Crystal, Symmetry, System, Method, Remark, Result, measured
orthorhombic tridymite (SiO2), C2221, +1.6% uniaxial strain along [100], r2SCAN meta-GGA, -, lowest optical phonon at the zone centre (negative if imaginary) 45.69 cm⁻¹, -
ordered HgS0.4Se0.4Te0.2, Imm2, -, PET-OMat-S (machine-learned potential), -, volume 30.4 Å³/atom, -
HfNbVWO8, Pmmm, -, r2SCAN meta-GGA, -, density of states within about 0.4 eV of the Fermi level 0.365 states/eV per atom; spin polarisation near the Fermi level 50.62 %; largest spin moment on one atom 1.373 μB, -
BAlSb2, P3m1, -, PET-OMat-S (machine-learned potential), -, lowest optical phonon at the zone centre (negative if imaginary) 63.24 cm⁻¹, -
MnPS3, C2/m, -, DFT (PBE), doubtful: it includes the strain energy of another functional's geometry, formation energy -0.38 eV/atom, -
TiTaO4, Cmmm, "biaxial ε∥ = -1%, (100) plane", DFT (PBEsol), -, lattice constant a 6.642 Å; lattice constant b 6.680 Å; lattice constant c 2.954 Å; density 7.420 g/cm³; mean distance to the nearest neighbour 1.982 Å; shortest distance from Ti to its first shell of neighbours 1.975 Å, -
ordered Si0.5Ge0.5, Pmma, -, DFT (PBEsol), -, computed band gap 0.29 eV, "Si0.5Ge0.5 (alloy, amorphous): optical gap = 1.45 eV (film, hydrogenated a-Si,Ge:H, about 50 at.% Ge, glow discharge, Tauc plot)"
TiWTe8, P422, -, PET-OMat-S (machine-learned potential), -, volume 29.1 Å³/atom, -
Hf4NbN5, I4/mmm, -, DFT (PBE), -, lattice constant a 3.186 Å; lattice constant c 22.65 Å; density 12.66 g/cm³; mean distance to the nearest neighbour 2.236 Å; shortest distance from N to its first shell of neighbours 2.194 Å; longest distance from N to its first shell of neighbours 2.289 Å, -
KNbO3, Pm-3m, -, DFT-LDA, -, volume 12.4 Å³/atom, KNbO3 (P4mm): volume = 12.98 Å³/atom (diffraction)
rock-salt AgI, -, -, r2SCAN meta-GGA, -, volume 28.7 Å³/atom, AgI (P6mm): volume = 34.45 Å³/atom (diffraction)
Sc2LuAlO6, P-6m2, at a pressure of 3 GPa, DFT (PBEsol), -, computed smallest direct gap 3.575 eV, -
AlTaO4, Cmmm, -, MACE-MPA-0 (machine-learned potential), -, volume 10.6 Å³/atom, AlTaO4 (C2/m): volume = 11.73 Å³/atom (diffraction)
AlGa2N3, P-3m1, on the lattice of AlSc2N3, PBE0, -, computed smallest direct gap 3.498 eV, "AlGa2N3 (alloy, P63mc): band gap = 4.09 eV (film, photoluminescence peak)"
BePbSTe, R3m, uniaxial strain ∥ [11-20]: +2.4%, rev-vdW-DF2, -, lattice constant a 3.380 Å; lattice constant c 27.52 Å; density 6.731 g/cm³; mean distance to the nearest neighbour 2.365 Å; shortest distance from Pb to its first shell of neighbours 2.818 Å; longest distance from Pb to its first shell of neighbours 2.818 Å, -
OsGe, P2_13, "+1.6% (111) biaxial strain, out-of-plane dimension fixed", GW (G0W0 from PBE), "doubtful: the step to a band edge, which was taken from another method's bands, may not hold here", computed band gap 0.62 eV, -
dhcp Pd, P6_3/mmc, -, TPSS, -, density of states within about 0.2 eV of the Fermi level 2.176 states/eV per atom; mean Fermi velocity 2.338 10⁵ m/s; energy relative to the fcc structure 10.82 meV/atom, -
In3AlAs3Bi, R3m, -, PET-OMat-S (machine-learned potential), without LO-TO splitting, highest zone-center phonon frequency 270 cm-1, -
ordered Ge0.2Si0.8, R-3m, uniaxial strain ∥ [1-100]: -0.75%, DFT (PBE), -, volume 20.9 Å³/atom, -
spinel ZnGa2O4, Fd-3m, -, DFT (PBEsol), -, lattice constant a 8.346 Å; density 6.143 g/cm³; mean distance to the nearest neighbour 1.978 Å; shortest distance from O to its first shell of neighbours 1.970 Å; longest distance from O to its first shell of neighbours 1.997 Å, "a = 8.34 Å (H1_1 (spinel type), diffraction), density = 6.1544 g/cm³"
SiC, I-4m2, "biaxial ε∥ = -2%, (001) plane", Tersoff (force field), -, volume 10.4 Å³/atom, unstrained SiC (R3m): volume = 10.36 Å³/atom (diffraction)
BiNbSe4, P2/m, "biaxial ε∥ = +4.5%, (100) plane", DFT-LDA, -, density of states within about 0.2 eV of the Fermi level 0.238 states/eV per atom, -
2H-WSe2, P63/mmc, +0.75% biaxial strain in the (0001) plane, rev-vdW-DF2, -, lattice constant a 3.327 Å; lattice constant c 13.05 Å; density 9.074 g/cm³; mean distance to the nearest neighbour 2.551 Å; shortest distance from W to its first shell of neighbours 2.551 Å; longest distance from W to its first shell of neighbours 2.551 Å, "unstrained WSe2 (hexagonal, P63/mmc): a = 3.28, c = 12.98 Å, density = 9 g/cm³"
InScO3, C2/m, "biaxial ε∥ = +1%, (010) plane", DFT (PBE), doubtful, hole mass (harmonic mean over directions) 2.857 m_e, -
BeAl, R-3m, -, DFT-LDA, -, density of states within about 0.2 eV of the Fermi level 0.280 states/eV per atom; mean Fermi velocity 12.73 10⁵ m/s; energy relative to the P-6m2 structure -83.55 meV/atom, -
Hg2SSe, P3m1, -, r2SCAN meta-GGA, doubtful, formation energy -0.21 eV/atom, -
LaYGeI2, -, "atomically thin sheet, strained -0.75% along both in-plane axes", PW91+SOC, doubtful, electron affinity 4.55 eV, -
AgCuAl2, Cm, -, DFT (PBE), -, density of states within about 0.2 eV of the Fermi level 0.326 states/eV per atom; mean Fermi velocity 9.971 10⁵ m/s, -
thiospinel CuIr2S4, Fd-3m, "-4.5% (001) biaxial strain, out-of-plane dimension fixed", DFT (PBE), doubtful, density of states within about 0.4 eV of the Fermi level 0.455 states/eV per atom, -
RbPbI3, Cmcm, -, DFT (PBEsol), -, shear modulus (Hill average) 6.36 GPa; Young's modulus (Hill average) 16.81 GPa; Poisson's ratio (Hill average) 0.322; longitudinal speed of sound in a polycrystal 2.146 km/s; transverse speed of sound in a polycrystal 1.099 km/s, -
NiCu2Sn, Pmmn, -, DFT (PBE), -, density of states within about 0.2 eV of the Fermi level 0.462 states/eV per atom, -
Ag3Sb, P-6m2, "biaxial ε∥ = +2%, (0001) plane", DFT (PBE), doubtful, density of states within about 0.2 eV of the Fermi level 0.368 states/eV per atom; mean Fermi velocity 9.261 10⁵ m/s, -